First-principles data

Q: What does PET-MAD-S 1.6 (machine-learned potential) give for NbWTi2O8 (niobium tungsten titanium oxide) in Imm2, No. 44 (+2% uniaxial strain along [010])?
A: The cell volume per atom is 11.1 Å3/atom.

Q: What does PBE give for Co3Cu2Si (cobalt copper silicide) in P4332, No. 212?
A: The ΔEf is 0.01 eV/atom.

Experimentally, unstrained KRuO4 (I41/a) has a volume of 17.03 Å³/atom (diffraction).
Task: estimate the SevenNet-0 (machine-learned potential) result for KRuO4 (potassium ruthenium oxide) in I41/a, No. 88 (+4.5% biaxial strain in the (110) plane).
Answer: cell volume per atom 19.2 Å3/atom

Q: What does SevenNet-l3i5+D3(BJ) (machine-learned potential) give for Sr2ZrTiO6 (strontium zirconium titanium oxide) in Amm2, No. 38?
A: The polycrystalline shear modulus in the Voigt-Reuss-Hill approximation is 37.71 GPa, the modulus of elasticity (Hill average) is 103.5 GPa, the Poisson's ratio (Voigt–Reuss–Hill average) is 0.372, the polycrystalline longitudinal sound velocity is 6.056 km/s, the polycrystalline shear wave velocity is 2.736 km/s and the Debye temperature ΘD from the average sound velocity is 385.6 K.

Q: What does PET-OMat-S (machine-learned potential) give for SnPbGe2Si16 in Pm, No. 6 (+4.5% biaxial strain in the (001) plane)?
A: The E_strained − E_unstrained is 42.49 meV/atom and the avg. in-plane stress (+ = tension) is 6.252 GPa.

Task: estimate the r2SCAN result for Cd3In2SiO8 in Cm, No. 8.
Answer: electron band mass 0.18 m_e

Task: estimate the PBEsol result for Al2WMo intermetallic in C2/m, No. 12 (+2% biaxial strain in the (001) plane).
Answer: DOS within ~0.2 eV of EF 0.517 states/eV per atom, mean carrier speed at the Fermi energy 6.153 10⁵ m/s, E_strained − E_unstrained 13.60 meV/atom and avg. in-plane stress (+ = tension) 7.095 GPa

Q: What does PBE give for Ni2Al5 intermetallic in I4/mmm, No. 139 (-1.2% uniaxial strain along [110]) (remark: doubtful)?
A: The E_strained − E_unstrained is 0.775 meV/atom.

Task: estimate the PBE result for WMoO4 (tungsten molybdenum oxide) in Cmmm, No. 65.
Answer: DOS within ~0.2 eV of EF 0.315 states/eV per atom

Task: estimate the HSE06 result for a sheet of Sn2ZrS6.
Answer: electron affinity (EA) 5.70 eV

As measured, SrZrO3 (Pnma) has a volume of 13.79 Å³/atom (diffraction).
Q: What does r2SCAN give for cubic SrZrO3 in Pm-3m, No. 221?
A: The cell volume per atom is 14.3 Å3/atom.

Q: What does r2SCAN give for Mn2OS in R-3m, No. 166 (no spin)?
A: The DOS within ~0.4 eV of EF is 1.044 states/eV per atom.

In experiments on unstrained CsNiCl3 (P63/mmc), a = 7.119, c = 5.909 Å (100 K, diffraction).
Task: estimate the r2SCAN result for CsNiCl3 (cesium nickel chloride) in P63/mmc, No. 194 (+2.4% uniaxial strain along [0001]).
Answer: length of lattice vector a 7.187 Å, c-axis length 6.070 Å, D_calc 3.644 g/cm^3, average distance from each atom to its closest neighbor 2.654 Å, shortest Cl nearest-neighbour distance 2.418 Å and longest Cl–X distance (X = first-shell neighbor) 2.418 Å

Q: What does MACE-MPA-0 (machine-learned potential) give for KPdS6I in P312, No. 149 (remark: without LO-TO splitting)?
A: The highest-frequency Γ mode without LO–TO splitting is 312 cm-1.

When unstrained SnO (P4/nmm) is measured, the smallest direct gap is 2.27 eV.
Q: What does PBE+D2 give for alpha-SnO in P4/nmm (+0.8% biaxial strain in the (001) plane) (remark: doubtful: the gap is so narrow that the bands may be crossed or inverted)?
A: The calculated minimum direct band gap is 1.828 eV.

Task: estimate the SevenNet-l3i5 (machine-learned potential) result for TiNbVSi6 (titanium niobium vanadium silicide) in P2, No. 3.
Answer: bulk modulus 169 GPa

Q: What does PBEsol give for La3TaO7 in C2221?
A: The D_calc is 7.200 g/cm^3, the average distance from each atom to its closest neighbor is 2.152 Å, the length of lattice vector a is 7.662 Å, the b-axis lattice constant is 10.98 Å, the c-axis length is 7.780 Å and the La-site bond distance averaged over the first neighbor shell is 2.472 Å.

Task: estimate the PBE result for CsP4F13 in I-4, No. 82 (-1.5% uniaxial strain along [001]).
Answer: E_strained − E_unstrained 0.241 meV/atom and σ (uniaxial, tension positive) -0.105 GPa

Task: estimate the PBEsol result for Ge2Si5 in Cm, No. 8.
Answer: length of lattice vector a 16.95 Å, b-axis lattice constant 3.900 Å, c-axis length 9.527 Å, D_calc 3.248 g/cm^3, average distance from each atom to its closest neighbor 2.365 Å and β (conventional cell) 112.0 degrees

Q: What does PBE+D3(BJ) give for MoReS2Se2 in P3m1?
A: The length of lattice vector a is 3.184 Å, the c-axis length is 24.75 Å, the D_calc is 7.707 g/cm^3 and the average distance from each atom to its closest neighbor is 2.437 Å.

Q: What does Stillinger-Weber (force field) give for ZnTe (zinc telluride) (-1.5% biaxial strain in the (001) plane, other dimensions held)?
A: The E_strained − E_unstrained is 4.633 meV/atom and the avg. in-plane stress (+ = tension) is -1.815 GPa.

Task: estimate the PBE+D3(BJ) result for Bi5AsSe3Te3 in P3m1, No. 156 (+2% biaxial strain in the (0001) plane).
Answer: E_strained − E_unstrained 5.137 meV/atom and avg. in-plane stress (+ = tension) 1.420 GPa

Q: What does GW (G0W0@PBE) give for ScTaO4 (scandium tantalum oxide) in P-4m2, No. 115?
A: The calculated minimum direct band gap is 4.086 eV.

Task: estimate the MACE-MPA-0 (machine-learned potential) result for Mg2HfZrO6 (magnesium hafnium zirconium oxide) in P4/mmm, No. 123.
Answer: cell volume per atom 13.8 Å3/atom